Within HSE, Al5NP4 (#160) is found to have an energy of formation of -0.66 eV per atom. Within DFT-LDA, HfCu2 (P6/mmm) is found to have a density of states within about 0.2 eV of the Fermi level of 0.483 states/eV per atom and a mean Fermi velocity of 4.511 10⁵ m/s. Within GGA-PBEsol, MoSi2C3 (#119) is found to have an energy of formation of 0.22 eV per atom. Ni2SnSb (#187) was studied in WC, where its volume equals 16.8 Å³ per atom. Within HSE, Ti3GaB (#221) is found to have a lowest optical phonon at the zone centre (negative if imaginary) of 156.7 cm⁻¹. Within HSE, AlB2-type vanadium diboride (+1.5% [0001] uniaxial strain) (remark: without LO-TO splitting) is found to have a top optical phonon of 959 cm⁻¹. Within AM05, Y2AlN3 (#71) is found to have a volume of 12.6 Å³ per atom. Within r²SCAN, Ti4PAsBiSb (P2/m) (+1.5% biaxial strain in the (001) plane) is found to have a longest distance from P to its first shell of neighbours of 2.447 Å and a strain normal to the (001) plane of -1.386 %. Sc3MoRu2 (#123) was studied in GGA-PBEsol, where its energy of formation equals -0.22 eV per atom. Within GGA-PBEsol, MnNi3Ga2 (P-3m1) (+1.5% biaxial strain in the (0001) plane) is found to have a volume of 12.0 Å³ per atom. Within r²SCAN, lanthanum orthophosphate (LaPO4) (#88) is found to have a hole mass (harmonic mean over directions) of 2.605 m_e. Cd2Pb2SeTe3 (#160) was studied in HSE, where its volume equals 39.2 Å³ per atom. PbSnAs2 (I-42d) (on the lattice of CdSnAs2) was studied in r²SCAN, where its calculated band gap equals 0.00 eV. Within GGA-PBEsol, BaSc2ZnSe5 (I4/mcm) is found to have a shear modulus (Hill average) of 27.13 GPa, a Young's modulus (Hill average) of 71.30 GPa, an elastic constant C11 of 87.79 GPa, an elastic constant C12 of 57.10 GPa, an elastic constant C13 of 38.89 GPa and an elastic constant C33 of 132.6 GPa. SrMgPd2Zn2 (P-3m1) was studied in OFR2, where its volume equals 19.7 Å³ per atom. barium zincate (BaZnO2) (#152) was studied in SevenNet-l3i5 (machine-learned potential), where its energy of formation equals -2.03 eV per atom. HgCdC4N4S4 (#82) (+1.5% [100] uniaxial strain) was studied in HSE, where its calculated band gap equals 3.58 eV. Experiment gives unstrained HgCdC4N4S4 (I-4) a band gap of 3.27 eV. ScNi4Cd (#216) was studied in GGA-PBEsol, where its density of states within about 0.2 eV of the Fermi level equals 0.718 states/eV per atom, its Drude plasma energy (mean over directions) equals 3.721 eV and its resistivity times mean free path, ρλ (mean over directions) equals 12.19 10⁻¹⁶ Ω m². Within HSE, NaPSe2 (R-3m) (on the lattice of NaAsSe2) is found to have a calculated smallest direct gap of 1.552 eV. Ba2ZrNbO6 (Fm-3m) was studied in PBEsol+DMFT, where its largest lasting moment of a d shell in the paramagnet equals 0.279 μB, its largest instantaneous moment of a d shell equals 1.461 μB and its mass enhancement of the quasiparticles equals 1.270. Within PET-MAD-S 1.6 (machine-learned potential), Ga2Al4N3P3 (Cm) is found to have an energy of formation of -0.74 eV per atom. Ca2PdH4 (#139) was studied in HSE, where its calculated smallest direct gap equals 1.256 eV, its hole mass (harmonic mean over directions) equals 0.723 m_e, its shear modulus (Hill average) equals 28.72 GPa, its Young's modulus (Hill average) equals 71.77 GPa, its elastic constant C11 equals 102.9 GPa and its elastic constant C12 equals 13.79 GPa. Within PET-OMat-S (machine-learned potential), hexagonal chromium disilicide is found to have a volume of 11.9 Å³ per atom. As measured, it has a volume of 12.02 Å³/atom (diffraction). Within GGA-PBEsol, TiAu5 (#65) is found to have a calculated band gap of 0.00 eV. VNi2Si2 (#139) was studied in GGA-PBEsol, where its volume equals 12.1 Å³ per atom. Within r²SCAN, Sr2ScNbO6 (#12) (shear strain of +3.6% between the [001] and [010] directions) (remark: without LO-TO splitting) is found to have a top optical phonon of 818 cm⁻¹. Within SCAN, Ta2HfB6 (P6/mmm) (on the lattice of Ta2NbB6) is found to have a density of states within about 0.2 eV of the Fermi level of 0.237 states/eV per atom. Cs2Ba2AsSb (P4mm) (at 2 GPa) was studied in HSE, where its calculated band gap equals 1.73 eV. Ta4NbWC3 (P3m1) was studied in r2SCAN+SOC (remark: doubtful: the k-mesh, or the interpolation on it, may be too coarse), where its density of states within about 0.2 eV of the Fermi level equals 0.297 states/eV per atom. Within revTPSS, IrAgCu2 (#10) (remark: doubtful: it includes the strain energy of another functional's geometry) is found to have an energy of formation of 0.24 eV per atom. Within r²SCAN, wurtzite AlAs (P63mc) is found to have a volume of 22.9 Å³ per atom. In the lab, AlAs (F-43m) shows a volume of 22.67 Å³/atom (diffraction). Within TASK, BeAu2SiTe4 (#82) is found to have a hole mass (harmonic mean over directions) of 0.197 m_e.